## LiMgMn2S4 [Pc]
r2SCAN results
magnetic moment: 1.12 μB per atom

## CaFe<sub>3</sub>O<sub>5</sub> [#63]
r²SCAN+U results
spin polarisation of a current along its best direction: 0.0 %
largest altermagnetic splitting: 0.00 eV
mean altermagnetic splitting: 0.000 eV
lead of the best altermagnetic order over the best other: -5.3 meV per magnetic atom

## Na<sub>3</sub>Ni<sub>4</sub>As<sub>4</sub> [#99]
the learned potential PET-OMATPES, at its own relaxed structure and not DFT's results
volume, as a learned potential alone relaxes it: 18.95 Å³ per atom
formation energy, as a learned potential alone relaxes it: -0.378 eV per atom
energy above rivals, as a learned potential alone relaxes it: 45 meV per atom

## N<sub>3</sub>I [#11]
r2SCAN results
mass that the first step takes up as O2: 23.7 %

## Cu2CdS2 [C222]
r2SCAN results
formation energy: -0.38 eV per atom

## ScPt<sub>3</sub> [#223]
PBE results
formation energy: -0.68 eV per atom
experiment: ScPt3 (Pm-3m): formation enthalpy -380 kJ/mol, or -0.98 eV/atom

## CdP2O6 [I-42m]
PBE results
magnetic moment: 0.00 μB per atom

## Li<sub>2</sub>MnSn<sub>3</sub>O<sub>8</sub> [#7]
a learned potential, on a structure that the potential relaxed and DFT didn't results
volume by a learned potential, on a structure that it relaxed and DFT didn't: 12.23 Å³ per atom
formation energy by a learned potential, on a structure that it relaxed and DFT didn't: -2.020 eV per atom
energy above rivals by a learned potential, on a structure that it relaxed and DFT didn't: 71 meV per atom